DFT results

Within DFT (LDA), hexagonal Ge2Sb2Te5 in P-3m1, No. 164 (shear strain of +4.5% between the [1-100] and [0001] directions) (remark: doubtful: the k-mesh, or the interpolation on it, may be too coarse) is found to have a density of states N(E) averaged over approximately E_F ± 0.2 eV of 0.118 states/eV per atom. tetragonal ordered Mg0.25Zn0.25Hg0.5Te in I-42m, No. 121 (biaxial ε_∥ = +3%, (001) plane) was studied in DFT (r2SCAN), where its computed band gap equals 0.68 eV. Sc3YN2 in P63/mmc (+2.4% biaxial strain in the (0001) plane, other dimensions held) was studied in DFT (r2SCAN), where its average nearest-neighbour interatomic distance equals 2.431 Å, its minimum distance from N to its nearest neighbors equals 2.232 Å and its first-shell N bond distance (max.) equals 2.335 Å. monoclinic Ta2AlScO8 in P2, No. 3 was studied in DFT (r2SCAN), where its onset energy of strong light absorption (abs. coeff. 10/μm) equals 4.787 eV, its reflectance R at λ = 589 nm equals 14.31 %, its n at 589 nm equals 2.217, its k at 589 nm equals 0.000, its n at 193 nm equals 2.337 and its k at 193 nm equals 1.492. Within hybrid DFT (HSE06), monoclinic Ge3Si4C3 in Cm, No. 8 (8 GPa) (remark: doubtful: the cell's symmetry or starting geometry may have kept it from a lower structure) is found to have a density of states N(E) averaged over approximately E_F ± 0.2 eV of 0.105 states/eV per atom. triclinic C6H14N4O4S2 in P-1, No. 2 (0.5 GPa) was studied in HSE06+D3, where its unit cell dimension a equals 5.829 Å, its unit-cell parameter b equals 7.370 Å, its unit cell dimension c equals 8.313 Å, its density ρ equals 1.530 g/cm³, its average nearest-neighbour interatomic distance equals 1.145 Å and its minimum distance from O to its nearest neighbors equals 1.211 Å. Measurements on C6H14N4O4S2 (P-1) find a = 6.03, b = 7.511, c = 8.414 Å (single crystal, 100 K, single-crystal X-ray diffraction, on the paper's own axes). Within DFT (PBEsol), A15 GaV3 (ferromagnetic) is found to have a formation energy of -0.21 eV atom⁻¹. Within DFT (PBEsol), TaMn2In in P4/mmm (no spin) is found to have a density of states N(E) averaged over approximately E_F ± 0.4 eV of 1.555 states/eV per atom and an energy difference ΔE with respect to the ferromagnetically initialised state of 118.4 meV per Mn atom. monoclinic BiSbTe2O7 in C2/c, No. 15 was studied in MACE-MPA-0 (machine-learned potential), where its cell volume per atom equals 17.4 A^3/atom. monoclinic TaAlSe4 in P2/m, No. 10 was studied in r²SCAN+D3(BJ), where its formation energy equals -0.84 eV atom⁻¹. Within PET-OMat-S (machine-learned potential), tetragonal MoTa7 in I4/mmm, No. 139 (biaxial ε_∥ = +1%, (001) plane) is found to have a strain energy of 1.888 meV atom⁻¹ and a ⟨σ_∥⟩ (tension positive) of 1.676 GPa. cubic ScCs3F6 in Fm-3m, No. 225 was studied in rSCAN, where its formation energy equals -3.52 eV atom⁻¹.